Simulation summary

When CsCa4P2As (space group P4/mmm) is calculated with LDA, the calculated E_g (direct) is 0.773 eV.
We ran WC on C38-type MnGeAl and found that its calculated E_g is 0.0 eV. Experimentally, it has a band gap of 0 eV (metallic, no gap).
When CsNaSn2Sb2 (space group P-3m1) is calculated with WC, the formation enthalpy is -0.3 eV atom⁻¹.
When TaTi2Ru3 (space group P4/mmm) is calculated with r²SCAN, the formation enthalpy is -0.7 eV atom⁻¹.
When Ti2VSi2 (space group P4/mbm) (-0.5% uniaxial strain along [110]) is calculated with HISS, the average DOS within approximately ±0.2 eV of the Fermi level is 0.303 states/eV per atom, the elastic strain energy is 0.293 meV per atom and the uniaxial stress (tension positive) is -1.482 GPa.
We ran PBEsol on BaPt2Zn2 (space group I4/mmm) (at 3 GPa) and found that its lowest zone-center optical phonon frequency (negative if imaginary) is 59.50 cm⁻¹.
When Hg₃Zn₅S₅Se₃ (space group P3m1) (+2.4% biaxial strain in the (0001) plane) is calculated with HSE06, the calculated E_g (direct) is 0.869 eV, the elastic strain energy is 8.868 meV per atom and the average in-plane stress (σ_xx + σ_yy)/2 (tensile > 0) is 2.472 GPa.
When Ag2ScSn (space group P4/mmm) is calculated with LDA, the average DOS within approximately ±0.2 eV of the Fermi level is 0.590 states/eV per atom and the mean magnitude of the group velocity on the Fermi surface is 5.075 10⁵ m/s.
We ran vdW-DF-cx on Rb₂PbZnF₆ (space group Fm3̄m) (remark: doubtful: it includes the strain energy of another functional's geometry) and found that its formation enthalpy is -2.7 eV atom⁻¹.
When Hf₃SnO₈ (space group P4̄3m) is calculated with mBJ, the calculated E_g (direct) is 5.633 eV.
We ran PBEsol on wurtzite ZnSe and found that its Voigt–Reuss–Hill shear modulus is 28.11 GPa, its modulus of elasticity (Hill average) is 73.79 GPa, its elastic modulus C11 is 105.8 GPa, its elastic modulus C12 is 50.57 GPa and its elastic modulus C13 is 38.27 GPa. In the lab, ZnSe (F-43m) shows a shear modulus of 29.1 GPa and a Young's modulus of 67.2 GPa (polycrystal, 298 K, chemical vapour deposited).
We ran PET-MAD-S 1.6 (machine-learned potential) on Zr8AgAuIn2 (space group C2/m) and found that its lowest zone-center optical phonon frequency (negative if imaginary) is 64.06 cm⁻¹.
When CdBeSe₂ (space group Cm) (on the lattice of MgBeSe2) is calculated with HSE06, the calculated E_g is 2.7 eV.
When CuAuSn (space group P4₂/mmc) is calculated with r²SCAN, the lattice constant a is 4.192 Å, the ρ is 10.96 g cm⁻³, the mean NN distance is 2.658 Å and the average nearest-neighbor distance around Au (CN = 4) is 2.658 Å.
When CaFe₂Si₂N (space group I4/mmm) is calculated with PBEsol, the magnetic moment is 0.4 μ_B/atom.
We ran LDA on K₄SeSO₆ (space group P3m1) and found that its average volume per atom is 17 Å3/atom.